{"formula": "LaY4Al5", "sg": "P4/mmm, no. 123", "xc": "rev-vdW-DF2", "remark": "doubtful: it includes the strain energy of another functional's geometry", "formation energy from the elements [eV atom⁻¹]": -0.45}
{"formula": "Fe5Ni4Ir2Ga", "sg": "P1, no. 1", "xc": "PET-OMat-S (machine-learned potential)", "formation energy from the elements [eV atom⁻¹]": -0.10}
{"formula": "LaAg2Al2", "sg": "I4/mmm", "xc": "MACE-MPA-0 (machine-learned potential)", "formation energy from the elements [eV atom⁻¹]": -0.37}
{"formula": "SbSeO", "sg": "C2, no. 5", "case": "ultrathin sheet, 1L nanosheet", "xc": "rVV10", "formation energy from the elements [eV atom⁻¹]": -0.63}
{"formula": "InSeO3F", "sg": "P-1, no. 2", "xc": "PBEsol", "formation energy from the elements [eV atom⁻¹]": -1.47}
{"formula": "Ca2Mg3La", "sg": "P4/mmm, no. 123", "xc": "r²SCAN+SOC", "formation energy from the elements [eV atom⁻¹]": -0.09}
{"formula": "Sc2Pd8Zn2InGa3", "sg": "Immm", "xc": "r²SCAN", "formation energy from the elements [eV atom⁻¹]": -0.70}
{"formula": "Au2Cu", "sg": "I4/mmm, no. 139", "xc": "r²SCAN+SOC", "remark": "doubtful: it includes the strain energy of another functional's geometry", "formation energy from the elements [eV atom⁻¹]": -0.06}
{"formula": "LaAuGa6", "sg": "P4/mmm", "xc": "LDA", "remark": "doubtful: it includes the strain energy of another functional's geometry", "formation energy from the elements [eV atom⁻¹]": -0.46}
{"formula": "Sr3CaRu2O9", "sg": "P21/c, no. 14", "xc": "HSE06", "remark": "not the ground state; doubtful: it includes the strain energy of another functional's geometry", "formation energy from the elements [eV atom⁻¹]": -2.19}
{"formula": "Mn5Rh", "sg": "P-62m, no. 189", "xc": "r²SCAN", "remark": "doubtful: it includes the strain energy of another functional's geometry", "formation energy from the elements [eV atom⁻¹]": 0.39}
{"formula": "L12 PuPd3", "xc": "vdW-DF-cx", "remark": "doubtful: it includes the strain energy of another functional's geometry", "formation energy from the elements [eV atom⁻¹]": -0.14}
{"formula": "YRuO4", "sg": "P21/c", "xc": "PBEsol", "formation energy from the elements [eV atom⁻¹]": -2.11}
{"formula": "Sc4Pd2AgIn", "sg": "R-3m, no. 166", "xc": "PBEsol", "formation energy from the elements [eV atom⁻¹]": -0.62}
{"formula": "Hf8C4N", "sg": "R-3m, no. 166", "xc": "BEEF-vdW", "remark": "doubtful: it includes the strain energy of another functional's geometry", "formation energy from the elements [eV atom⁻¹]": -0.94}
{"formula": "In2GaAlO6", "sg": "R-3", "xc": "MS0", "formation energy from the elements [eV atom⁻¹]": -2.07}
{"formula": "NaIn2BiI6", "sg": "R3, no. 146", "xc": "optB88-vdW", "remark": "doubtful: it includes the strain energy of another functional's geometry", "formation energy from the elements [eV atom⁻¹]": -0.99}
{"formula": "Li4OBrCl", "sg": "Cmcm", "xc": "LAK", "remark": "doubtful: it includes the strain energy of another functional's geometry", "formation energy from the elements [eV atom⁻¹]": -2.01}
{"formula": "Ag12AlSn3", "sg": "P4/mmm, no. 123", "xc": "r²SCAN", "formation energy from the elements [eV atom⁻¹]": 0.03}
{"formula": "Ni2CuIn2", "sg": "P3m1", "xc": "LDA", "remark": "doubtful: it includes the strain energy of another functional's geometry", "formation energy from the elements [eV atom⁻¹]": -0.05}
{"formula": "Cr12SnSi3", "sg": "Fm-3, no. 202", "xc": "r²SCAN", "formation energy from the elements [eV atom⁻¹]": 0.02}
{"formula": "Nb2Rh5Pt5", "sg": "C2/m, no. 12", "xc": "r²SCAN", "formation energy from the elements [eV atom⁻¹]": -0.48}
{"formula": "Nb2Sn3S7Se3", "sg": "Cm, no. 8", "xc": "MACE-MPA-0 (machine-learned potential)", "remark": "doubtful: it includes the strain energy of another functional's geometry", "formation energy from the elements [eV atom⁻¹]": -0.55}
{"formula": "SnO", "sg": "Pca21", "measured": "SnO (P4/nmm): formation enthalpy = -285.8 kJ/mol (298 K, Barin thermochemical tables)", "xc": "LDA", "remark": "doubtful: it includes the strain energy of another functional's geometry", "formation energy from the elements [eV atom⁻¹]": -1.45}